- RbCu2VS4 [Ama2, No. 40]: optB86b-vdW volume per atom 22 A^3/atom [experiment: volume 22.71 Å³/atom (293 K, diffraction)]